{"formula": "TiSrO3", "sg": "P6_3/mmc, hexagonal", "case": "under biaxial strain of +1.2% in the (0001) plane", "xc": "PBE", "electron effective mass [electron masses]": 0.63, "expt.": "TiSrO3 (phase not stated): electron mass 4.9 m_e (5.3e+20 carriers per cm³, 4.2 K, density-of-states, all ellipsoids, n-type hydrogen-reduced, magnetic susceptibility)"}
{"formula": "A-type La2O3", "xc": "PBE", "bulk modulus [GPa]": 114, "expt.": "bulk modulus 102 GPa (powder, high-pressure X-ray diffraction)"}
{"formula": "ZnCd3S3Se", "sg": "R3m, rhombohedral", "xc": "PET-OMAD-S (machine-learned potential)", "elastic constant C44 [GPa]": 17.27, "Poisson's ratio (Hill average)": 0.353, "longitudinal speed of sound in a polycrystal [km/s]": 4.182, "transverse speed of sound in a polycrystal [km/s]": 1.993, "elastic Debye temperature [K]": 231.3}
{"formula": "VTaSe5", "sg": "I4mm, tetragonal", "case": "pressurized to 2 GPa", "xc": "PBEsol", "change in volume [%]": -4.287}